Task: estimate the r²SCAN result for YIr<sub>2</sub>Ga<sub>2</sub> [I4/mmm].
Answer: cell volume per atom 18 A^3/atom

Task: estimate the r²SCAN result for NiPt [P-1].
Answer: cell volume per atom 13 A^3/atom

Q: What does r2SCAN+rVV10 give for Cd<sub>3</sub>In<sub>2</sub>Se<sub>3</sub>S<sub>3</sub> [R3]?
A: The cell volume per atom is 28 A^3/atom.

Task: estimate the r²SCAN result for Mg<sub>5</sub>NiCu<sub>4</sub> [P4/mmm].
Answer: cell volume per atom 15 A^3/atom

Q: What does r²SCAN give for Mn<sub>4</sub>Ge<sub>7</sub> [P-4c2]?
A: The cell volume per atom is 15 A^3/atom.

Q: What does r²SCAN give for Tl5NpO6 [C2/m]?
A: The cell volume per atom is 20 A^3/atom.

Task: estimate the r2SCAN+rVV10 result for Na<sub>3</sub>Cr<sub>2</sub>TiTe<sub>6</sub> [C2/m].
Answer: cell volume per atom 26 A^3/atom

Q: What does r²SCAN give for Sc2PdCuGa4 [Amm2]?
A: The cell volume per atom is 16 A^3/atom.

Q: What does r²SCAN give for RhPdPtCu [P4mm]?
A: The cell volume per atom is 14 A^3/atom.

Q: What does r2SCAN+rVV10 give for TeAt<sub>2</sub> [P1]?
A: The cell volume per atom is 54 A^3/atom.

Task: estimate the r2SCAN+U result for Cu<sub>3</sub>TaNbO<sub>8</sub> [P1].
Answer: cell volume per atom 12 A^3/atom

Q: What does r²SCAN give for Sr<sub>3</sub>Mg<sub>2</sub>In<sub>9</sub> [Immm]?
A: The cell volume per atom is 28 A^3/atom.

Task: estimate the r²SCAN result for Ag2O [Ibam].
Answer: cell volume per atom 17 A^3/atom
As measured, Ag2O (Pn-3m) has a volume of 17.98 Å³/atom (diffraction).

Task: estimate the r²SCAN result for La<sub>2</sub>O<sub>3</sub> [R-3].
Answer: cell volume per atom 19 A^3/atom
As measured, La2O3 (Ia-3) has a volume of 18.62 Å³/atom (diffraction).

Task: estimate the r2SCAN+rVV10 result for C<sub>7</sub>H<sub>5</sub>CdN<sub>3</sub>S<sub>2</sub> [P2<sub>1</sub>/c].
Answer: cell volume per atom 13 A^3/atom

Q: What does r2SCAN+rVV10 give for C<sub>16</sub>H<sub>16</sub>O<sub>6</sub> [P-1]?
A: The cell volume per atom is 9 A^3/atom.
In experiments on it, the volume is 9.77 Å³/atom (296 K, diffraction).

Q: What does r²SCAN give for Cu<sub>3</sub>Ag [P2<sub>1</sub>/m]?
A: The cell volume per atom is 13 A^3/atom.

Q: What does r²SCAN give for Na<sub>4</sub>ZnTeO<sub>6</sub> [C2]?
A: The cell volume per atom is 11 A^3/atom.

Task: estimate the r²SCAN result for SrPdGa2 [Cmcm].
Answer: cell volume per atom 22 A^3/atom

Task: estimate the r²SCAN result for BaTa5O8 [P4/m].
Answer: cell volume per atom 13 A^3/atom

Task: estimate the r²SCAN result for AuInS<sub>2</sub> [P6<sub>3</sub>/mmc].
Answer: cell volume per atom 24 A^3/atom

Task: estimate the r2SCAN+rVV10 result for Ba<sub>5</sub>PdSe<sub>4</sub> [I4/mmm].
Answer: cell volume per atom 36 A^3/atom

Task: estimate the r²SCAN result for Ti<sub>4</sub>SnSe<sub>8</sub> [R-3m].
Answer: cell volume per atom 25 A^3/atom

Task: estimate the r²SCAN result for PdCuSb<sub>2</sub> [P-3m1].
Answer: cell volume per atom 20 A^3/atom

Task: estimate the r²SCAN result for BaInNpO<sub>6</sub> [P-31c].
Answer: cell volume per atom 17 A^3/atom

Q: What does r²SCAN give for alpha-AgNpO<sub>2</sub>(SeO<sub>3</sub>)?
A: The cell volume per atom is 15 A^3/atom.
Experiment gives it a volume of 14.72 Å³/atom (193 K, diffraction).

Task: estimate the r²SCAN result for YPt<sub>2</sub>O<sub>4</sub> [I4<sub>1</sub>/a].
Answer: cell volume per atom 12 A^3/atom

Task: estimate the r2SCAN+rVV10 result for C<sub>20</sub>H<sub>28</sub>N<sub>4</sub>NiO<sub>14</sub> [P-1].
Answer: cell volume per atom 9 A^3/atom

Task: estimate the r²SCAN result for PdAs<sub>4</sub> [P2<sub>1</sub>/c].
Answer: cell volume per atom 20 A^3/atom

Task: estimate the r2SCAN+rVV10 result for C<sub>16</sub>H<sub>10</sub>Fe<sub>2</sub>N<sub>2</sub>O<sub>5</sub>S [P-1].
Answer: cell volume per atom 11 A^3/atom

Q: What does r²SCAN give for RhIrZnSi [F-43m]?
A: The cell volume per atom is 13 A^3/atom.

Task: estimate the r2SCAN+rVV10 result for Na<sub>3</sub>HoEr<sub>2</sub>Te<sub>6</sub> [C2/m].
Answer: cell volume per atom 31 A^3/atom